Simulation summary

Sn3Cu6PdNi2 in Imm2 (pressurized to 20 GPa) was studied in PET-OMAD-S (machine-learned potential), where its volume equals 12 Å³ per atom.

Within rev-vdW-DF2, MnTe2 in C2/m is found to have a volume of 25 Å³ per atom. Experiment gives MnTe2 (Pa-3) a volume of 27.89 Å³/atom (diffraction).

W2AlTlO8 in P-3m1 was studied in DFT-PBEsol, where its volume equals 16 Å³ per atom.

Within DFT-PBEsol, Pb2ScTaO6 in P4/mmm is found to have a volume of 13 Å³ per atom.

Within MACE-MPA-0 (machine-learned potential), RhCr in Pmma is found to have a volume of 13 Å³ per atom.

Within DFT-PBEsol, In7P4As3 in R3m (R3m-ordered, unlike-pair fraction 29%) is found to have a volume of 27 Å³ per atom.

zinc-blende SnTe was studied in PET-MAD-S 1.6 (machine-learned potential), where its volume equals 46 Å³ per atom. Experiment gives SnTe (Fm-3m) a volume of 31.55 Å³/atom (diffraction).

MgPd5Ag2 in I4/mmm was studied in PET-MAD-S 1.6 (machine-learned potential), where its volume equals 16 Å³ per atom.

Within DFT-PBEsol, Hg2MgSTe2 in P3m1 is found to have a volume of 31 Å³ per atom.

Within rVV10, C18H8N4O2 in P21/c (at 1 GPa) is found to have a volume of 9 Å³ per atom. In experiments on C18H8N4O2 (P21/c) at ambient pressure, the volume is 10.16 Å³/atom (296 K, diffraction).

Within DFT-PBEsol, Si5C2Sn3 in Cm (-1% uniaxial strain along [010]) is found to have a volume of 18 Å³ per atom.

Within r²SCAN-L, SnAuSb in P3m1 is found to have a volume of 25 Å³ per atom.

Mn2C in Pnnm (90° spin-spiral state) was studied in DFT (r2SCAN) (remark: doubtful), where its volume equals 11 Å³ per atom.

Nb2Ir3Co3 in P-6m2 was studied in DFT-PBEsol, where its volume equals 13 Å³ per atom.

Co3WSi5 in I-4m2 was studied in GFN1-xTB (tight binding), where its volume equals 14 Å³ per atom.

Within PET-OMat-S (machine-learned potential), Ni3SbI3 in Pm is found to have a volume of 26 Å³ per atom.

Zn4CdMgSe6 in P3m1 was studied in DFT-PBEsol, where its volume equals 24 Å³ per atom.

TaNb2Co2Al7 in Cm (+1.5% uniaxial strain along [010]) was studied in DFT-PBEsol, where its volume equals 15 Å³ per atom.

Within PET-OMat-S (machine-learned potential), CrP2 in P63/mmc is found to have a volume of 14 Å³ per atom.

Within r²SCAN-L, V2Cr3 in I4/mmm is found to have a volume of 12 Å³ per atom.

rock-salt YN (-0.75% axial strain in the [001] direction) was studied in hybrid DFT (HSE06), where its volume equals 14 Å³ per atom. Measurements on unstrained YN (Fm-3m) find a volume of 14.50 Å³/atom (diffraction).

C12H4I4O2S4 in P-1 (pressurized to 8 GPa) was studied in optPBE-vdW, where its volume equals 13 Å³ per atom. In experiments on C12H4I4O2S4 (P-1) at ambient pressure, the volume is 17.76 Å³/atom (300 K, diffraction).

AlMn3Te6 in Pm was studied in SevenNet-0 (machine-learned potential), where its volume equals 30 Å³ per atom.

NiIrSr in Imma was studied in PET-OMat-S (machine-learned potential), where its volume equals 18 Å³ per atom.